Calculated properties

tetragonal TlInSe2 | GW (G0W0 from PBEsol) | calculated band gap: 1.1 eV [experiment: band gap 1.18 eV (300 K, optical absorption edge)]
ordered In0.5Ga0.5Sb (11-20) surface in P3m1, t_film = 8.9 Å | HSE06 | calculated band gap: 1.5 eV [experiment: bulk In0.5Ga0.5Sb (alloy, F-43m): band gap 0.43 eV]
L12 Pt3Zn (111) surface, t_film = 4.5 Å | PBE | calculated band gap: 0.0 eV
Pt5NiSi3 in Amm2 | PBE | calculated band gap: 0.0 eV
HfSnSe4 in I41/a | LDA | calculated band gap: 0.0 eV
ordered Sn0.5Ge0.5Se in Pmc21, two-dimensional (2D) nanosheet, 3 ML | PBEsol | calculated band gap: 0.4 eV
hexagonal close-packed Ni (10-10) surface, t_film = 12.7 Å | PBEsol | calculated band gap: 0.0 eV [experiment: bulk Ni (phase not stated): band gap 0 eV (a metal, no gap)]
BaPd2PAs in P4mm | PBEsol | calculated band gap: 0.0 eV
ordered NaMgSb0.25P0.75 in Cm | HSE03 | calculated band gap: 0.7 eV
K2Zn6O7 in P42/mnm | PBEsol+D3 | calculated band gap: 0.8 eV
zinc-blende GeC | GW (G0W0 from PBE) | calculated band gap: 2.2 eV
ordered In0.8Ga0.2Sb (11-20) surface in R3m, t_film = 6.8 Å | PBEsol (remark: doubtful: the gap is so narrow that the bands may be crossed or inverted) | calculated band gap: 0.1 eV [experiment: bulk In0.8Ga0.2Sb (alloy, F-43m): band gap 0.23 eV (polycrystal, 300 K, electrical and optical)]